First-principles data

r²SCAN predicts that AlCo6Mo in P-6m2 (remark: doubtful) has a density of states N(E) averaged over approximately E_F ± 0.2 eV of 0.755 states/eV per atom, a degree of spin polarisation around E_F of -38.88 % and a largest on-site spin moment of 1.330 μ_B.
SevenNet-0 (machine-learned potential) gives ordered Cs0.5Li0.5PbCl3 in P4/mmm (3 GPa) a mean atomic volume of 32.4 Å^3/atom.
WC predicts that Fe3LaSn2 in P6/mmm has a magnetic moment of 1.01 Bohr magnetons per atom.
PET-OMat-S+D3(BJ) (machine-learned potential) gives MoSeTe in R3m (+2.4% biaxial (0001) strain at constant perpendicular cell length) (remark: without LO-TO splitting) a top zone-centre optical mode of 309 cm⁻¹.
Tersoff (force field) predicts that 24R-CSi (-0.75% biaxial strain parallel to (0001)) has a strain energy E_s of 2.193 meV/atom and a mean in-plane stress σ_∥ (positive = tensile) of -4.713 GPa.
PET-OMAD-S+D3(BJ) (machine-learned potential) gives ordered Cd0.5Zn0.5Te in P3m1 a mean atomic volume of 29.9 Å^3/atom.
r²SCAN predicts that PdSi2Ti in Pmc21 has a mean atomic volume of 14.8 Å^3/atom.
PET-OMat-S (machine-learned potential) predicts that YInN2 in R-3m (remark: without LO-TO splitting) has a top zone-centre optical mode of 523 cm⁻¹.
PBE gives MgZn2O3 in P3m1 (+1.5% biaxial strain in the (0001) plane) a cell parameter a of 3.343 Å, a lattice parameter c of 15.50 Å, a calculated density of 4.494 g/cm3, a mean nearest-neighbor separation of 2.009 Å, a min. Zn–1NN distance of 2.014 Å and a longest Zn bond length in the first coordination shell of 2.030 Å.
PBE predicts that ordered Ta0.5Nb0.5C in P-6 has a density of states N(E) averaged over approximately E_F ± 0.4 eV of 0.526 states/eV per atom.
r²SCAN gives Al4CuNiRhRu in Pmm2 (under +1.5% shear between [100] and [010]) a density of states N(E) averaged over approximately E_F ± 0.2 eV of 0.430 states/eV per atom, a strain energy E_s of 1.185 meV/atom and a shear component of the stress tensor of 1.962 GPa.
optB88-vdW predicts that zinc-blende GaAs in F-43m (-1.5% biaxial strain in the (001) plane) has a strain energy E_s of 3.729 meV/atom and a mean in-plane stress σ_∥ (positive = tensile) of -1.650 GPa.
LDA predicts that ordered SnS0.25Se0.25Te0.5 in Pm (-0.8% biaxial strain parallel to (001)) has a mean atomic volume of 26.9 Å^3/atom.
HSE06 gives HfO2 in Pca21 (+1.5% biaxial strain in the (001) plane) a theoretical smallest valence-to-conduction band gap at the same k-point of 6.221 eV. Measurements on unstrained HfO2 (monoclinic, P21/c) find a smallest direct gap of 5.61 eV (powder, 300 K, diffuse reflectance).
PET-OMat-S (machine-learned potential) predicts that LiZnSb in P63mc (+2.4% uniaxial strain along [010]) has a mean atomic volume of 20.9 Å^3/atom.
HSE06@PBE predicts that GeSi3O8 in P321 (P321 order with 50% unlike pairs) has a theoretical bandgap of 6.71 eV.
LDA gives ordered Mg0.25Cd0.75Te in Cm (+2.4% biaxial strain parallel to (010)) a mean atomic volume of 34.3 Å^3/atom.
vdW-DF-cx predicts that CoO4SrY in Cmcm (Amm2-type order, 78% pairs of dissimilar atoms) has a density of states N(E) averaged over approximately E_F ± 0.4 eV of 0.370 states/eV per atom.
PBEsol gives O4PaY in I41/amd a m_e* of 2.06 mₑ.
PET-OMat-S (machine-learned potential) gives Co6MoNb in P-6m2 (remark: without LO-TO splitting) a top zone-centre optical mode of 282 cm⁻¹.
PBEsol gives CuGa in P4/mmm (remark: doubtful) a mean carrier speed at the Fermi energy of 10.17 10⁵ m/s.
r²SCAN gives ordered In0.8Ga0.2As0.4Sb0.6 in I-4m2 a mean atomic volume of 31.1 Å^3/atom.
r²SCAN gives Mg2CdZn2Te5 in Imm2 (+1.5% biaxial strain in the (010) plane) a theoretical smallest valence-to-conduction band gap at the same k-point of 1.754 eV.
PET-OMat-S (machine-learned potential) predicts that HfSn3S8 in R-3m has a mean atomic volume of 24.2 Å^3/atom.